Q: What does r2SCAN give for BaCaGeO4 (Pnma, #62)?
A: The V/N is 15.6 Å³/atom.

Task: estimate the r2SCAN result for PbMg24Zn7O32 (Pm-3m, #221).
Answer: V/N 9.8 Å³/atom

Q: What does r2SCAN give for V4RuAu2 (I4/mmm, #139)?
A: The V/N is 14.6 Å³/atom.

Q: What does r²SCAN+rVV10 give for InCrNbO7 (P-3, #147)?
A: The V/N is 13.3 Å³/atom.

Task: estimate the r2SCAN result for Ba2SrTa2O5N2 (I4/mmm, #139).
Answer: V/N 15.1 Å³/atom

Task: estimate the r²SCAN+rVV10 result for C8P4N12S8 (P-1, #2).
Answer: V/N 17.7 Å³/atom
Experiment gives C8P4N12S8 (P-1) a volume of 19.72 Å³/atom (diffraction).

Task: estimate the r2SCAN result for Ca3GdAgPd11O16 (Cm, #8).
Answer: V/N 12.2 Å³/atom

Task: estimate the r2SCAN result for Ag7PdF4 (P3m1, #156).
Answer: V/N 14.6 Å³/atom